Simulation summary

We ran r2SCAN on IrIn2 [Fddd, No. 70] and found that its ρ is 11.69 g/cm3, its formation energy ΔE_cp relative to the most competing phases is 29 meV per atom, its atomization energy per atom is 4.23 eV/atom and its total density of states (TDOS) at E_F is 0.49 per eV per atom.
When Mg3InP3 [P2_1/c, No. 14] is calculated with r2SCAN, the atomic volume is 23.2 Å^3/atom.
When Os2TaAl [Fm-3m, No. 225] is calculated with r2SCAN, the E_form is -0.65 eV/atom.
In the lab, MgO (Fm-3m) shows a volume of 9.28 Å³/atom (77 K, diffraction). When rock-salt MgO is calculated with PBEsol, the atomic volume is 9.4 Å^3/atom.
We ran PBE on Pa3Ta [Pm-3m, No. 221] and found that its net magnetization is 0.00 μB/atom.
When the In2Ga2Sn5S16 (0001) surface [P-3m1, No. 164] (atoms: as cut) is calculated with r2SCAN+rVV10, the ionization potential (semilocal DFT) is 6.89 eV and the E_vac − E_CBM (semilocal DFT) is 6.83 eV.
We ran r2SCAN on Zn2P2O7 [P2_1/c, No. 14] and found that its calculated band-gap energy is 4.60 eV.
We ran r2SCAN on cubic Ti2C and found that its E_form is -0.75 eV/atom.
When Au3TaTe4 [P-43m, No. 215] is calculated with r2SCAN+rVV10, the net magnetization is 0.00 μB/atom.
We ran PBE on the fluorite-type NiSi2 (110) surface (NM calculation) and found that its specific surface energy is 1.09 J m⁻².
When FeSi-type OsSi [P213] is calculated with r2SCAN, the rigidity modulus is 88 GPa and the modulus of elasticity in tension is 233 GPa.
When sodium-doped SnS with a dopant concentration of 10^17.9 cm⁻³, annealed at 275 °C after growth at 295 °C, an anion share of 1 and a hydrogen partial pressure of 10^−2.5 bar is calculated with r2SCAN (remark: hydrogen from H2 or its compound with the anion, whichever gives it the lower chemical potential), the base-10 logarithm of the hole concentration per cm³ is 19.42, the acceptor transition level relative to the VBM is 0.00141 eV, the log10 dopant solubility [cm^-3] is 20.08 and the chemical potential excess over saturation is -0.359 eV.
When the BaInSiH (0001) surface [R-3m, No. 166] is calculated with r2SCAN+rVV10, the work function is 2.56 eV.
When H in an interstitial position in D019 YMg3 is calculated with r2SCAN, the interstitial hydrogen binding energy is 0.63 eV, the volume change on inserting one H atom is 2.9 Å3 and the H-induced change in net cell magnetic moment (one atom added) is 0.00 μB.
When Tl2Mg2Te3 [R-3m, No. 166] is calculated with r2SCAN+rVV10, the atomic volume is 30.0 Å^3/atom.
We ran r2SCAN on Hf2Si [I4/mcm, No. 140] and found that its net magnetization is 0.00 μB/atom.